First-principles data

ZrPtS4 in P2/m, monoclinic was studied in GW (G0W0@LDA) (remark: doubtful: the step to a band edge, which was taken from another method's bands, may not hold here), where its theoretical band gap equals 1.16 eV.

Experiment gives CaSe (Fm-3m) a band gap of 3.85 eV. Within HSE06@PBE, rock-salt CaSe in Fm-3m is found to have a theoretical band gap of 3.17 eV.

Within HSE06@PBE, tetragonal CsAuCl3 perovskite ([001] axis strained uniaxially by +2.4%) is found to have a theoretical band gap of 1.14 eV.

Within r²SCAN+rVV10, Cd2SeTe in R3m, rhombohedral (+2% (0001) biaxial strain, out-of-plane dimension fixed) is found to have a theoretical band gap of 0.61 eV.

TiSiO4 in P321 was studied in PBE, where its theoretical band gap equals 3.45 eV.

Within MS2, TiAlAs in Fdd2, orthorhombic ((001)-plane biaxial strain: +1.2%) is found to have a theoretical band gap of 0.00 eV.

Within HSE06@PBE, InGa3Al2N6 in Cm (+3% biaxial strain in the (010) plane) is found to have a theoretical band gap of 2.43 eV.

Measurements on Ga0.75Al0.25As (alloy, F-43m) find a band gap of 1.81 eV (film, 300 K, direct, reflectivity). Ga3AlAs4 in P3m1, trigonal ([0001] axis strained uniaxially by -1.5%) was studied in PBE, where its theoretical band gap equals 0.46 eV.

Within HSE03, Pb6SnTe7 in R-3, rhombohedral is found to have a theoretical band gap of 0.75 eV.

As measured, BaTiO3 (P4mm) has a band gap of 3.3 eV (perovskite, approximate). tetragonal perovskite BaTiO3 was studied in HSE06, where its theoretical band gap equals 3.34 eV.

Within PBE, InBNP in P3m1, trigonal (in the GaBNP lattice) is found to have a theoretical band gap of 0.31 eV.

LuBi2 in Cmce, orthorhombic was studied in PW91, where its theoretical band gap equals 0.00 eV.

Within HSE06, Pb2HfSnO6 in P4/mmm, tetragonal (P = 5 GPa) is found to have a theoretical band gap of 3.63 eV.

Within LDA, Al3PAs2 in I-4m2, tetragonal is found to have a theoretical band gap of 1.43 eV.

BaZnF4 in Cmc21, orthorhombic ([100] axis strained uniaxially by -0.5%) was studied in HSE06@PBE, where its theoretical band gap equals 7.13 eV.

Within HSE06, CdZnSeTe in P3m1, trigonal is found to have a theoretical band gap of 1.51 eV.

TaMnB2 in Amm2, orthorhombic ((010)-plane biaxial strain: +1.5%) was studied in vdW-DF-C09, where its theoretical band gap equals 0.00 eV.

In the lab, MgSiAs2 (I-42d) shows a band gap of 1.83 eV. Within PBEsol, chalcopyrite MgSiAs2 in I-42d, tetragonal is found to have a theoretical band gap of 1.06 eV.

Within PBE, SrNi2Sb2 in P-4m2 is found to have a theoretical band gap of 0.00 eV.

A freestanding sheet of Bi2InSbTe6 was studied in HSE03, where its theoretical band gap equals 0.66 eV.

Within LDA, Hf2Zr2C3N in R3m, rhombohedral ([0001] axis strained uniaxially by +3%) is found to have a theoretical band gap of 0.00 eV.

When CuBiSCl2 (Cmcm) is measured, the band gap is 1.44 eV (polycrystal, optical transmission). CuBiSCl2 in Cmcm, orthorhombic was studied in r²SCAN+D3(BJ), where its theoretical band gap equals 0.80 eV.

YPbPTe in P4/mmm, tetragonal was studied in HSE06 (remark: doubtful: the step to a band edge, which was taken from another method's bands, may not hold here), where its theoretical band gap equals 0.35 eV.

Within r²SCAN+rVV10, Cu2NI in P-4m2 is found to have a theoretical band gap of 0.00 eV.

ScPb2TaO6 in Amm2, orthorhombic ((001)-plane biaxial strain: +2%) was studied in HSE03, where its theoretical band gap equals 3.71 eV.

In experiments on unstrained GaN (wurtzite, P63mc), the band gap is 3.4 eV (at Γ). GaN ((0001)-plane biaxial strain: +1%) was studied in r2SCAN, where its theoretical band gap equals 2.18 eV.

Experiment gives Al0.2Ga0.8N (alloy, P63mc) a band gap of 3.81 eV (film, photoluminescence peak). Ga4AlN5 in R3m, rhombohedral was studied in PBEsol, where its theoretical band gap equals 2.03 eV.

Within SCAN, sinoite (Si2N2O) ([100] axis strained uniaxially by -1%) is found to have a theoretical band gap of 5.45 eV.

Experimentally, unstrained PbSe0.5Te0.5 (alloy, Fm-3m) has a band gap of 0.3 eV (300 K, optical gap). Pb2SeTe in Pmc21, orthorhombic ((100)-plane biaxial strain: +3%) was studied in mBJ, where its theoretical band gap equals 0.76 eV.

ScInN2 in R-3m was studied in PBE0, where its theoretical band gap equals 2.87 eV.

Experimentally, HfSiO4 (amorphous) has a band gap of 6.0 eV. Within HSE06, HfSiO4 in R-3m, rhombohedral is found to have a theoretical band gap of 3.17 eV.

BaCaHf2O6 in I-42m, tetragonal was studied in PW91, where its theoretical band gap equals 4.03 eV.